- CaLaN3 (P4/nmm), (210) surface: r²SCAN surface energy 0.70 J/m2
- KTaN2 (R-3m): r²SCAN net moment 0.00 μB/atom
- TlGd4Al3Ta2O16 (P21/c): r²SCAN calculated least direct gap 3.73 eV
- Co2NbAl (P63/mmc), (11-23) surface: r²SCAN surface energy 2.73 J/m2
- Ga3Mo4Te11 (P321): r2SCAN+rVV10 volume 28.2 Å³/atom
- LiNO3 (P4332), (110) surface: r2SCAN+rVV10 surface energy 0.21 J/m2
- Rb2HfSI4 (P4/mmm): r2SCAN+rVV10 net moment 0.00 μB/atom
- RbSr3Cu11CoO16 (Cm): HSE energy of formation -1.18 eV/atom
- Pt35SiS36 (Pmm2): r2SCANh net moment 0.00 μB/atom
- ordered Mg0.5Hg0.5ScS2Cl (C2/m): HSEsol volume 25.5 Å³/atom
- NbW2B (Cmcm), (150) surface: GGA-PBEsol work function 4.57 eV
- Ta49Si15 (P1): r²SCAN density 14.25 g/cm³, energy above competing phases 39 meV/atom, cohesive energy 7.60 eV/atom, states at Fermi level 0.57 per eV per atom
- ZnBeSi2N4 (I-4): r²SCAN bulk modulus 225 GPa
- Zn2OH(OH) (Pmn21): r2SCANh calculated band gap 3.49 eV
- NaSc30Se45 (C2/m): r²SCAN density 4.30 g/cm³, energy above competing phases 39 meV/atom, cohesive energy 5.02 eV/atom, states at Fermi level 0.17 per eV per atom
- Cs2MgTe2 (Ibam): r²SCAN shear modulus 6 GPa, Young's modulus 15 GPa
- AlIrCl6 (C2): DD-r2SCANH with spin-orbit coupling excess of the least direct gap over the band gap by DD-r2SCANH 0.03 eV
- bismuth(III) arsenate (BiAsO4) (P21/m), (100) surface: r2SCAN+D4 ionization energy 6.43 eV
- W3B2C2 (P63/mmc): r²SCAN volume 10.1 Å³/atom
- Yb2GeS4 (Pnma): HSE calculated least direct gap 1.09 eV
- Y2Mg7Sn (P4/mmm): r²SCAN bulk modulus 41 GPa
- CdZn4Se5 (I-4): r²SCAN shear modulus 26 GPa, Young's modulus 69 GPa
- orthorhombic lanthanum vanadium trioxide: r2SCAN+U volume 12.1 Å³/atom; vs experiment: volume 12.08 Å³/atom (diffraction)
- stannous tungstate (SnWO4) (P213): r²SCAN mean surface energy of the equilibrium shape 0.27 J/m², flatness of the equilibrium shape 1, elongation of the equilibrium shape 1, sphericity of the equilibrium shape 0.95, formation energy of a 5 nm particle -1.961 eV per atom